Computed values

Crystal  Space group  Case  experiment  Theory  Volume [A^3/atom]
tetragonal MgPb$_4$SSe$_4$  I4/m, no. 87  -  -  SG4  26.2
trigonal tin tantalum molybdenum sulfide SnTaMoS$_6$  P3m1, no. 156  at 3 GPa  -  DFT (LDA)  17.7
tetragonal SO$_2$  P4$_2$/mnm, no. 136  -  SO2 (Aea2): volume = 18.45 Å³/atom (143 K, diffraction)  DFT (LDA)  9.9
monoclinic scandium gallium aluminum nitride Sc$_3$GaAl$_4$N$_8$  Cm, no. 8  -2% biaxial strain in the (010) plane  -  DFT-HSE06  11.6
Hf4Mo  Fmmm  -  -  DFT-HSE06  21.0
hexagonal lutetium telluride LuTe  P6$_3$/mmc, no. 194  -  LuTe (Fm-3m): volume = 26.48 Å³/atom (diffraction)  MACE-MPA-0 (machine-learned potential)  27.8
hexagonal Ne  P6$_3$/mmc, no. 194  -  -  DFT (LDA)  14.1
trigonal HgAsSb  P3m1, no. 156  -  -  DFT-PBEsol  24.8
rhombohedral Cd$_4$Be$_3$S$_6$Se  R3m, no. 160  -  -  PET-OMat-S+D3(BJ) (machine-learned potential)  20.4
NiVO4  P2/c  -2.25% uniaxial strain along [010]  -  DFT-PBEsol  9.0
tetragonal intermetallic Mg$_2$Y$_3$  P4/mmm, no. 123  at 1.5 GPa  -  PET-MAD-S 1.6 (machine-learned potential)  28.0
AuZn2Pb  P4/mmm  -  -  DFT-PBEsol  19.3
cubic intermetallic ZrRuCoGa  F-43m, no. 216  -  -  DFT-PBEsol  14.2
cubic strontium zirconium titanium oxide Sr$_2$ZrTiO$_6$  Fm-3m, no. 225  -  -  LDA+U  12.7
tetragonal rubidium calcium magnesium antimonide Rb$_2$CaMgSb$_2$  P-4m2, no. 115  -  -  DFT-PBEsol  36.3
2H-CuAlO$_2$  -  -  volume = 9.99 Å³/atom (diffraction)  DFT-PBEsol  9.9